First-principles data

compound  symmetry  case  method  remark  result  experiment
Y2GeSiO7  Cm  uniaxial strain ε = +3% along [001]  DFT (PBE)  -  average volume per atom 14.1 Å³ per atom  -
Cu2MnGaTe4  I-4  +1.6% (001) biaxial strain, out-of-plane dimension fixed  DFT (PBEsol)  -  mean nearest-neighbour (NN) spacing 2.583 angstrom; min. Ga–1NN distance 2.665 angstrom; longest Ga bond length in the first coordination shell 2.665 angstrom  -
In2NP  P3m1  -0.8% (10-10) biaxial strain  DFT (r2SCAN)  -  average volume per atom 20.2 Å³ per atom  -
CoAgCuPd  P3m1  +2.4% (0001) biaxial strain, out-of-plane dimension fixed  DFT (PBE)  -  DOS within ~0.4 eV of E_F 0.810 states/eV per atom; spin polarization near E_F -60.40 %; largest atomic spin magnetic moment 1.872 Bohr magnetons  -
Mn  Im-3m  -  DFT (PBE)  -  magnetic moment per atom 0.63 μB/atom  -
HfSTe  -  sheet, strained +2.25% along both in-plane axes  HSE06@PBE  -  computed bandgap 0.92 eV  -
Hf3SnSe8  P-3m1  +1.6% (0001) biaxial strain  PBE+D3(BJ)  -  average volume per atom 25.4 Å³ per atom  -
Cs2AgScCl6  P4/mmm  -  DFT (PBE)  -  average volume per atom 31.0 Å³ per atom  -
TiNbRu2  P4/mmm  uniaxial strain ε = -2.25% along [110]  DFT (r2SCAN)  -  DOS within ~0.2 eV of E_F 0.727 states/eV per atom; average v_F 3.760 10⁵ m/s; energy difference ΔE with respect to the unstrained lattice 6.035 meV/atom; axial stress under uniaxial loading (tensile positive) -5.348 GPa  -
KCs3BrICl2  P4/mmm  +4.5% shear deformation between [001] and [100]  DFT (PBEsol)  -  conduction-band effective mass 0.40 m₀  -
TlCaBr3  Pm-3m  constrained to the CsCaBr3 lattice  HSE06@PBE  -  computed bandgap 4.30 eV  -
PdCoOSe  R3m  uniaxial strain ε = -1.5% along [0001]  CHGNet 0.3.0 (machine-learned potential)  -  energy difference ΔE with respect to the unstrained lattice 1.584 meV/atom; axial stress under uniaxial loading (tensile positive) -2.274 GPa  -
Ba2Eu3Si7  P-62m  -  PBE+U  -  E_form -0.47 eV per atom  -
CaMn2Sb2  P-3m1  -  DFT (PBEsol)  -  average volume per atom 24.2 Å³ per atom  -
BeCdZnSe3  P3m1  -  GW (G₀W₀@PBEsol)  -  computed bandgap 1.99 eV  -
Ti3MoRuCo  P4mm  +1% (001) biaxial strain  DFT (r2SCAN)  -  DOS within ~0.2 eV of E_F 0.675 states/eV per atom; spin polarization near E_F 4.91 %; largest atomic spin magnetic moment 1.269 Bohr magnetons  -
Na2TeO4  Fddd  -  DFT (PBE)  without LO-TO splitting  highest optical phonon frequency at Γ 777 cm⁻¹  -
B1 LiCl  -  +4.5% (110) biaxial strain, out-of-plane dimension fixed  DFT (PBEsol)  without LO-TO splitting  highest optical phonon frequency at Γ 167 cm⁻¹  LiCl (Fm-3m): highest zone-centre phonon 201 cm⁻¹ (film, far-infrared transmission)
Ba2BiPbO6  C2/m  -  DFT (PBE)  -  E_form -1.79 eV per atom  -
SiSn  Fm-3m  -  MACE-MPA-0 (machine-learned potential)  -  average volume per atom 22.2 Å³ per atom  -
ZnSn3O4  P4mm  -  rev-vdW-DF2  -  computed bandgap 1.23 eV  -
Pb2TiSnO6  Amm2  -  r2SCANh  -  computed bandgap 3.34 eV  -
InGaNAs  Cm  -  DFT (r2SCAN)  -  average volume per atom 19.0 Å³ per atom  -
Mg2SnZrS2O4  I4/m  -  DFT-LDA  -  mass density 4.349 g/cm³; mean nearest-neighbour (NN) spacing 2.241 angstrom; a-axis lattice constant 5.400 angstrom; cell length c 10.12 angstrom; mean bond length between the Mg site and its 8 nearest neighbours 2.775 angstrom  -
GeSi4C5  I-4m2  +1.6% biaxial strain in the (001) plane  DFT-LDA  -  conduction-band effective mass 0.34 m₀  -
GeSb2STe3  -  sheet, +1.5% uniaxial strain in its plane, at right angles to a shortest lattice vector  DFT (PBEsol)  doubtful  valence band maximum below the vacuum level 4.97 eV  -
PtNiSi4  R-3m  -  DFT (PBEsol)  -  DOS within ~0.4 eV of E_F 0.273 states/eV per atom  -
In2NiSn  P3m1  pressure: 4 GPa  DFT (PBE)  -  average volume per atom 21.2 Å³ per atom  -
In2AsSb  R3m  +2% uniaxial strain along [1-100]  MACE-MPA-0 (machine-learned potential)  -  average volume per atom 33.1 Å³ per atom  -
In3AlN4  P3m1  -  MACE-MPA-0 (machine-learned potential)  -  average volume per atom 14.7 Å³ per atom  -
cubic YSn3  -  -  DFT (r2SCAN)  -  lowest optical phonon frequency at Γ (imaginary shown as negative) 62.68 cm⁻¹  -
Ruddlesden-Popper Sr3Mo2O7  I4/mmm  +2% (001) biaxial strain, out-of-plane dimension fixed  PET-OMAD-S (machine-learned potential)  -  energy difference ΔE with respect to the unstrained lattice 11.63 meV/atom; mean in-plane stress σ_∥ (positive = tensile) 6.644 GPa  -